vdW-DF3-opt2 gives zinc-blende ZnSe in F-43m a bulk modulus of 60 GPa. As measured, ZnSe (F-43m) has a bulk modulus of 62.4 GPa.

vdW-DF2 gives γ-Ge3N4 a bulk modulus of 165 GPa. As measured, it has a bulk modulus of 322 GPa (laser ultrasonics).

revTPSS predicts that delafossite CoPdO2 in R-3m has a bulk modulus of 225 GPa. In experiments on it, the bulk modulus is 224 GPa (3-layer polytype, powder, high-pressure XRD to 10 GPa).

r2SCAN, Reuss's bound, as under hydrostatic pressure gives dolomite (CaMgC2O6) a bulk modulus of 95 GPa. In experiments on CaMgC2O6 (R-3), the bulk modulus is 94 GPa (single crystal, single-crystal X-ray compression).